First-principles data

compound; symmetry; system; functional; atomic volume [Å^3/atom]; experiment
ceria (cerium(IV) oxide); Fm-3m; uniaxial [001] strain of -1.5%; revTPSS; 13; unstrained CeO2 (Fm-3m): volume = 13.19 Å³/atom (295 K, diffraction)
Co4HfNbSi4; Cmmm; +1.6% uniaxial strain along [100]; DFT-HSE06; 13; -
Mg2AgAlTe4 (magnesium silver aluminum telluride); I-42m; -; r2SCAN+rVV10; 32; -
RhTe5 (rhodium telluride); Cmmm; at 1.5 GPa; r2SCAN+rVV10; 28; -
Sc3Co6In2Ga; C2/m; -; BEEF-vdW; 15; -
Hf3Pd intermetallic; P4/mmm; -; SevenNet-l3i5 (machine-learned potential); 20; -
Pb2Zn2STe2Se; Pm; -; DFT (LDA); 27; -
Na4RaP2; R-3m; -1% uniaxial strain along [1-100]; r2SCAN+D3(BJ)+SOC; 25; -
barium digermanide (BaGe2); R-3m; -; DFT-r2SCAN; 30; BaGe2 (I41/amd): volume = 27.76 Å³/atom (diffraction)
BaAg2Br8 (barium silver bromide); I422; uniaxial [110] strain of -1%; DFT-PBEsol; 31; -
L10 PtPd; -; -; DFT-r2SCAN; 15; -
MgZn3Hg2S5Se; Cm; -; PET-OMAD-S (machine-learned potential); 22; -
AgBaOH; P4/nmm; -; DFT-r2SCAN; 16; -
LaRu2SiAs; I4mm; +0.5% biaxial strain in the (001) plane; MS-B86bl; 18; -
ScPtGa; P-62m; -; PET-MAD-S 1.6 (machine-learned potential); 17; -
Rh3Ru intermetallic; Pm-3m; -; optB86b-vdW; 14; -